DFT results

AM05 predicts that Al4PAs3 (R3m, #160) (under biaxial strain of +3% in the (0001) plane) has a volume of 23.4 Å³/atom.
HSE06 predicts that InCrBr3 (P21/c) (-1.5% biaxial strain in the (001) plane) has a net moment of 0.80 μB/atom.
LDA gives Sc2In2GaN5 (R3m, #160) (under biaxial strain of +0.75% in the (0001) plane) (remark: doubtful) a hole mass (harmonic mean over directions) of 0.683 m_e.
PBE+U gives CdMnFe4O8 (F-43m) an energy of formation of -1.73 eV/atom.
PBEsol predicts that MgZn2O3 (P3m1, #156) (under biaxial strain of -0.75% in the (10-10) plane) has a lattice constant c of 15.40 Å, a density of 4.770 g/cm³, a mean distance to the nearest neighbour of 1.969 Å, a shortest distance from Zn to its first shell of neighbours of 1.970 Å, a longest distance from Zn to its first shell of neighbours of 1.986 Å and a strain normal to the (10-10) plane of 0.818 %.
PBEsol gives B2 LiAg (ε_[110] = +1%, uniaxial) a density of states within about 0.2 eV of the Fermi level of 0.294 states/eV per atom, an energy relative to the unstrained cell of 0.267 meV/atom and a uniaxial stress, positive in tension of 0.529 GPa.
r2SCAN predicts that Hf5N5O2 (C2/m, #12) (ε_[010] = -1%, uniaxial) has a longest distance from Hf to its first shell of neighbours of 2.395 Å and a mean transverse strain of 0.213 %.
rSCAN predicts that AgAu3O2 (R-3m, #166) (remark: doubtful: it includes the strain energy of another functional's geometry) has an energy of formation of 0.01 eV/atom.
PBE predicts that Ti5Al2C3 (R-3m, #166) has a lattice constant a of 3.075 Å, a lattice constant c of 48.57 Å, a density of 4.125 g/cm³, a mean distance to the nearest neighbour of 2.262 Å, a shortest distance from C to its first shell of neighbours of 2.075 Å and a longest distance from C to its first shell of neighbours of 2.197 Å. Measurements on it find a = 3.064, c = 48.23 Å (powder, X-ray diffraction).
PET-OMat-S (machine-learned potential) gives BaFe2TiO6 (R3, #146) (ε_[0001] = +2%, uniaxial) a volume of 12.5 Å³/atom.
PBEsol gives HfMoS5 (Pmn21, #31) (lattice parameters set to TiMoS5 values) a mean distance to the nearest neighbour of 2.265 Å and a mean distance from the Hf site to its 6 nearest neighbours of 2.456 Å.
PBE+D3(BJ) gives VSn2NbS8 (P2/m, #10) a net moment of 0.15 μB/atom.
PBEsol predicts that Pb2TiSnO6 (Pmm2, #25) has a lattice constant a of 3.998 Å, a lattice constant b of 7.935 Å, a lattice constant c of 4.146 Å, a density of 8.548 g/cm³, a mean distance to the nearest neighbour of 2.048 Å and a shortest distance from Pb to its first shell of neighbours of 2.500 Å.
r2SCAN gives Ba2ScTaO6 (P4/mmm) (-2.4% biaxial strain in the (001) plane) a static permittivity of 61.5.
PBEsol predicts that wurtzite ZnO has a lowest optical phonon at the zone centre (negative if imaginary) of 87.62 cm⁻¹.
PBEsol predicts that Hg2SeTe (R3m, #160) (at 1.5 gigapascals) has a volume of 30.8 Å³/atom.